Simulation summary

## In2Mn3Re3C2 (No. 115)
PBEsol results
remark: not the ground state
crystal density: 12.50 g/cm^3
average nearest-neighbor distance ⟨dNN⟩: 2.155 Å
a-axis length: 4.030 Å
c: 7.989 Å

## hafnium orthosilicate (No. 115)
PBEsol results
crystal density: 7.587 g/cm^3
a-axis length: 3.306 Å
c: 5.419 Å
experiment: HfSiO4 (tetragonal, I41/amd): density 7 g/cm³ (298 K)

## ordered Sn0.5Ge0.5Te (No. 8)
r²SCAN results
crystal density: 6.072 g/cm^3
average nearest-neighbor distance ⟨dNN⟩: 2.908 Å
a-axis length: 23.73 Å
cell length b: 4.330 Å
c: 7.516 Å
conventional unit cell angle β: 108.4 degrees

## SnAuMg2 (No. 216)
r²SCAN results
crystal density: 7.346 g/cm^3
average nearest-neighbor distance ⟨dNN⟩: 2.990 Å
a-axis length: 6.906 Å
mean distance d_avg of the 8 nearest atoms from the Mg site: 2.990 Å

## rhombohedral BiAlO3 (No. 161)
PBEsol results
crystal density: 8.574 g/cm^3
average nearest-neighbor distance ⟨dNN⟩: 1.974 Å
a-axis length: 5.363 Å
c: 13.25 Å
mean distance d_avg of the 6 nearest atoms from the Bi site: 2.407 Å
experiment: density 8.201 g/cm³ (perovskite, from unit-cell volume), a = 5.375, c = 13.391 Å (powder)

## ordered Mg0.2Cd0.8O (No. 160)
PBE results
crystal density: 5.717 g/cm^3
average nearest-neighbor distance ⟨dNN⟩: 2.155 Å
a-axis length: 3.549 Å
c: 44.25 Å
mean distance d_avg of the 4 nearest atoms from the Cd site: 2.217 Å

## ZnCdSeTe (No. 119)
PBE results
crystal density: 5.385 g/cm^3
average nearest-neighbor distance ⟨dNN⟩: 2.617 Å
a-axis length: 8.719 Å
c: 12.47 Å

## Al3GaIn2N6 (No. 159)
PBE results
crystal density: 5.124 g/cm^3
average nearest-neighbor distance ⟨dNN⟩: 1.954 Å
a-axis length: 5.691 Å
c: 10.73 Å

## Pb3Si3N8 (R3)
PBEsol results
remark: doubtful
crystal density: 7.580 g/cm^3
mean distance d_avg of the 4 nearest atoms from the Pb site: 2.109 Å

## IrCoSi2 (No. 123)
PBEsol results
crystal density: 10.85 g/cm^3
average nearest-neighbor distance ⟨dNN⟩: 2.438 Å
a-axis length: 2.858 Å
c: 5.760 Å
mean distance d_avg of the 14 nearest atoms from the Ir site: 2.701 Å

## silicon carbide (No. 194)
r²SCAN results
crystal density: 4.005 g/cm^3
average nearest-neighbor distance ⟨dNN⟩: 2.026 Å
a-axis length: 2.857 Å
c: 4.702 Å
minimum Si–neighbor distance d_min: 2.026 Å
experiment: SiC (hexagonal, P63mc): density 3.16 g/cm³

## zinc-blende tin carbide
PBE results
crystal density: 6.584 g/cm^3
average nearest-neighbor distance ⟨dNN⟩: 2.204 Å
a-axis length: 5.090 Å
mean distance d_avg of the 4 nearest atoms from the Sn site: 2.204 Å

## Zn2Hg3CdSe6 (No. 156)
r²SCAN results
crystal density: 6.714 g/cm^3
average nearest-neighbor distance ⟨dNN⟩: 2.565 Å
a-axis length: 4.231 Å
c: 21.04 Å
mean distance d_avg of the 4 nearest atoms from the Se site: 2.607 Å

## Hf5SiN8 (No. 216)
PBEsol results
crystal density: 10.07 g/cm^3
average nearest-neighbor distance ⟨dNN⟩: 1.995 Å
a-axis length: 8.800 Å
average Hf-site bond length (first coordination sphere): 2.159 Å

## HgCdSeTe (R3m)
PBE results
crystal density: 6.443 g/cm^3
average nearest-neighbor distance ⟨dNN⟩: 2.739 Å
a-axis length: 4.565 Å
c: 22.26 Å
mean distance d_avg of the 4 nearest atoms from the Cd site: 2.793 Å

## Ge3C (Cm)
PBE results
crystal density: 5.437 g/cm^3
average nearest-neighbor distance ⟨dNN⟩: 2.156 Å
a-axis length: 13.39 Å
cell length b: 3.647 Å
c: 6.410 Å
conventional unit cell angle β: 116.2 degrees

## Cd4GeSiO8 (No. 82)
PBE results
crystal density: 5.478 g/cm^3
average nearest-neighbor distance ⟨dNN⟩: 1.862 Å
a-axis length: 7.707 Å
c: 6.924 Å
mean distance d_avg of the 4 nearest atoms from the Cd site: 2.224 Å

## CdCl2 (R-3m)
PBE+D3(BJ) results
crystal density: 4.057 g/cm^3
average nearest-neighbor distance ⟨dNN⟩: 2.655 Å
a-axis length: 3.858 Å
c: 17.46 Å
mean distance d_avg of the 3 nearest atoms from the Cl site: 2.655 Å
experiment: density 4.047 g/cm³ (C19), a = 3.854, c = 17.46 Å (hexagonal)

## rock-salt GaAs (Fm-3m)
PBEsol results
crystal density: 6.391 g/cm^3
average nearest-neighbor distance ⟨dNN⟩: 2.659 Å
a-axis length: 5.317 Å
minimum Ga–neighbor distance d_min: 2.659 Å
experiment: GaAs (zincblende, F-43m): density 5.32 g/cm³ (300 K)

## cuprokalininite (copper thiochromite), initial structure: Fd-3m
PBE results
crystal density: 4.103 g/cm^3
average nearest-neighbor distance ⟨dNN⟩: 2.306 Å
a-axis length: 9.857 Å
minimum Cu–neighbor distance d_min: 2.274 Å
experiment: a = 9.822 Å (spinel, X-ray diffraction)

## silicon-III, under biaxial strain of -2% in the (001) plane
PBE results
crystal density: 2.605 g/cm^3
average nearest-neighbor distance ⟨dNN⟩: 2.340 Å
shortest bond length from Si to its first coordination sphere: 2.340 Å
longest Si bond length in the first coordination shell: 2.377 Å
lattice strain Δd/d0 of the (001) planes: 0.975 %
experiment: Si (Si-III (gamma), cubic, Ia-3): density 2.559 g/cm³ (metastable, after pressure release)

## GeHfO3 (No. 38)
PBE results
crystal density: 7.030 g/cm^3
a-axis length: 4.034 Å

## Zr5HfO6 (No. 174)
PBEsol results
crystal density: 8.081 g/cm^3
average nearest-neighbor distance ⟨dNN⟩: 2.174 Å
a-axis length: 5.239 Å
c: 6.317 Å
average Zr-site bond length (first coordination sphere): 2.220 Å

## Mn2FeCSi (No. 123)
PBE results
crystal density: 6.587 g/cm^3
average nearest-neighbor distance ⟨dNN⟩: 2.019 Å
a-axis length: 3.730 Å
c: 3.728 Å
mean distance d_avg of the 12 nearest atoms from the Si site: 2.637 Å